Computed values

Sr₂ScNbO₆ [I4/m], constrained to the Sr₂FeNbO₆ lattice by GW (G0W0@r²SCAN) -> computed min. direct gap 4.987 eV
CdGaSbS [R3m] by PBEsol (remark: doubtful: the gap is so narrow that the bands may be crossed or inverted) -> computed min. direct gap 0.059 eV
Li₂SnF₆ [P321], (101̄0) biaxial strain, ε = +1% by GW (G0W0@PBEsol) -> computed min. direct gap 9.637 eV
YInSe₃ [R3m] by LDA -> computed min. direct gap 0.795 eV
CsVN₂ [Fd3̄m] by revTPSS -> computed min. direct gap 0.667 eV
Ge₄SnSe₂Te₃ [R3m] by r2SCAN -> computed min. direct gap 0.662 eV
Ca₅O₄Se [C2/m] by PBEsol -> computed min. direct gap 1.752 eV
cubic Pb2ScNbO6 [Fm-3m] by DD-PBE0 (remark: doubtful: the step to a band edge, which was taken from another method's bands, may not hold here) -> computed min. direct gap 3.865 eV [expt.: Pb2ScNbO6 (alloy, Pm-3m): band gap 3.2 eV (optical absorption edge)]
BaBiSe₂F [P4/nmm], uniaxial [110] strain of +1.5% by evGW0@r²SCAN -> computed min. direct gap 0.754 eV
Mg3SnSe2Te2 [R3m] by r2SCAN -> computed min. direct gap 1.640 eV
YScSe2O6F2 [Pm] by RS-DDH -> computed min. direct gap 6.513 eV
CsNa₂SbSe₄ [I4̄2m], uniaxial [100] strain of +1.6% by DD-r²SCANH -> computed min. direct gap 3.438 eV
Kr [Im-3m] by rVV10 -> computed min. direct gap 6.749 eV [expt.: Kr (solid, Fm-3m): band gap 11.7 eV (from Wannier series limit, n=2 and 3 lines, optical exciton series)]
C6H6IP [P21/m] by HSE06+D3 -> computed min. direct gap 3.834 eV
Pb₄BeS₄Te [I4/m] by r2SCAN -> computed min. direct gap 1.471 eV
KBiF₆ [R3̄] by HISS -> computed min. direct gap 6.826 eV, Hill-averaged shear modulus G_H 5.70 GPa, Young's modulus (Voigt–Reuss–Hill average) 14.81 GPa, elastic constant C11 24.33 GPa, elastic constant C12 12.10 GPa, elastic constant C13 5.57 GPa